DFT results

We ran DFT (r2SCAN) on Al3CoNi4Zn2 in P4/mmm, No. 123 (nonmagnetic calculation) and found that its enthalpy of formation is -0.5 eV atom⁻¹. When Al3Ni2Sc3 in Cmcm, No. 63 is calculated with DFT-PBE, the enthalpy of formation is -0.5 eV atom⁻¹. When Cl6TiV2 in Pnn2, No. 34 is calculated with r2SCAN+U+rVV10, the enthalpy of formation is -1.6 eV atom⁻¹. When Mn4Ni3Cu3Be2 in P-6m2 is calculated with DFT (r2SCAN), the enthalpy of formation is -0.2 eV atom⁻¹. We ran DFT (r2SCAN) on AlCo4Sc3 in I4/mmm, No. 139 and found that its enthalpy of formation is -0.3 eV atom⁻¹. We ran r2SCAN+rVV10 on AgCl6Cs2Ir in Fm-3m, No. 225 and found that its enthalpy of formation is -1.4 eV atom⁻¹. We ran DFT-PBE on Pd2SrTl in P63/mmc, No. 194 and found that its enthalpy of formation is -0.4 eV atom⁻¹. When Cd3Se4Tl2 in C222, No. 21 (nonmagnetic calculation) is calculated with r2SCAN+rVV10, the enthalpy of formation is -0.5 eV atom⁻¹. We ran DFT-PBE on Ba3O5Si in I4/mcm, No. 140 and found that its enthalpy of formation is -2.9 eV atom⁻¹. When AgAlS4Si in I-4, No. 82 is calculated with DFT-PBE, the enthalpy of formation is -0.7 eV atom⁻¹. We ran DFT-PBE on Li3SbS3 in R3c and found that its enthalpy of formation is -1.0 eV atom⁻¹. When ordered Hf0.5Ti0.5O2 in P-4m2, No. 115 is calculated with hybrid DFT (HSE06), the enthalpy of formation is -3.3 eV atom⁻¹. Experimentally, HfTiO4 (orthorhombic alpha-PbO2 type, disordered, Pbcn) has a formation enthalpy of -2034 kJ/mol, or -3.513 eV/atom (powder, 298 K, oxide-melt solution calorimetry with tabulated oxide enthalpies). We ran hybrid DFT (HSE06) on double perovskite Ba2MnMoO6 and found that its enthalpy of formation is -2.5 eV atom⁻¹. We ran DFT (r2SCAN) on MnOs in I41/amd, No. 141 and found that its enthalpy of formation is 0.0 eV atom⁻¹. We ran r2SCAN+U on AlMoO3 in P63/mmc, No. 194 and found that its enthalpy of formation is -2.6 eV atom⁻¹. We ran DFT-PBE on S in P3121, No. 152 and found that its enthalpy of formation is 0.0 eV atom⁻¹. Measurements on S (monoclinic, P21/c) find a formation enthalpy of 0.3 kJ/mol, or 0.0031 eV/atom (298 K, calorimetry).